Calculated properties

Pd2La [I4/mmm] by r²SCAN -> E_f -0.83 eV atom⁻¹
K3PtHS2O6Cl2 [Cmc21] by r²SCAN -> E_f -1.62 eV atom⁻¹
Mg8Si7PoF48 [R-3] by r²SCAN -> E_f -3.51 eV atom⁻¹
Mg3Zn12GeF32 [C2] by r2SCAN+rVV10 -> E_f -2.81 eV atom⁻¹
AgNO3 [P4332] by r2SCAN+rVV10 -> E_f -0.23 eV atom⁻¹; vs measured: AgNO3 (Pbca): formation enthalpy -30.1 kcal/mol
NiZnBa2O5 [Imma] by r2SCAN+U -> E_f -1.91 eV atom⁻¹
Tc3Sb3As4 [Im-3m] by r2SCAN+rVV10 -> E_f -0.17 eV atom⁻¹
monoclinic Nb6C5 by r²SCAN -> E_f -0.70 eV atom⁻¹
Mg3Hf4Co4Cu3Sb7 [R3] by r²SCAN -> E_f -0.45 eV atom⁻¹
MnBa2O3 [Pnma] by r2SCAN+U -> E_f -2.57 eV atom⁻¹
Pt2Co2N [I4/mmm] by r²SCAN -> E_f 0.12 eV atom⁻¹
AgMn2Si2Te6 [P-31c] by r²SCAN -> E_f -0.24 eV atom⁻¹
TaK3Te4 [Pmn21] by r2SCAN+rVV10 -> E_f -0.92 eV atom⁻¹
ScZr29In5CBi18 [P312] by r²SCAN -> E_f -0.48 eV atom⁻¹
HgRuV2 [P4/nmm] by r²SCAN -> E_f -0.10 eV atom⁻¹
Sn12CdSr11O24 [Amm2] by HSE06+D3 -> E_f -1.96 eV atom⁻¹
Ga4CuLi3Si8O24 [C2] by HSE -> E_f -2.50 eV atom⁻¹
ordered Ga0.5Al0.5SiCN [Pm] by r²SCAN -> E_f -0.66 eV atom⁻¹
(VO)2(PO4)2·H2O [P-1] by r2SCAN+U+rVV10 -> E_f -2.12 eV atom⁻¹
CoTiGe [P-62m] by r²SCAN -> E_f -0.57 eV atom⁻¹
Mo20CsSb8P16 [P-6m2] by GGA-PBEsol -> E_f -0.55 eV atom⁻¹
SnInCo2W4 [Cmcm] by r²SCAN -> E_f 0.11 eV atom⁻¹
TlBa4InTa2O12 [I41/a] by r²SCAN -> E_f -2.83 eV atom⁻¹
B2 ScPt [Pm-3m] by r²SCAN -> E_f -1.30 eV atom⁻¹; vs measured: formation enthalpy -209.6 kJ/mol, or -1.086 eV/atom
BiAsO3 [P21/c] by r²SCAN -> E_f -1.31 eV atom⁻¹
ordered LiCuHg0.5Zn0.5SnS4 [P-4] by r²SCAN -> E_f -0.71 eV atom⁻¹
GaNi14Sb [P4/mmm] by r²SCAN -> E_f -0.06 eV atom⁻¹
VGaCl3 [R3c] by r2SCAN+rVV10 -> E_f -1.31 eV atom⁻¹
Be2Cd5Mg17Te23 [Amm2] by r2SCAN+rVV10 -> E_f -0.82 eV atom⁻¹
TaCuRb2Te4 [Fddd] by r2SCAN+rVV10 -> E_f -0.74 eV atom⁻¹
Ni2NaSi2 [I4/mmm] by r²SCAN -> E_f -0.30 eV atom⁻¹
TcLa6O12 [R-3] by r²SCAN -> E_f -3.28 eV atom⁻¹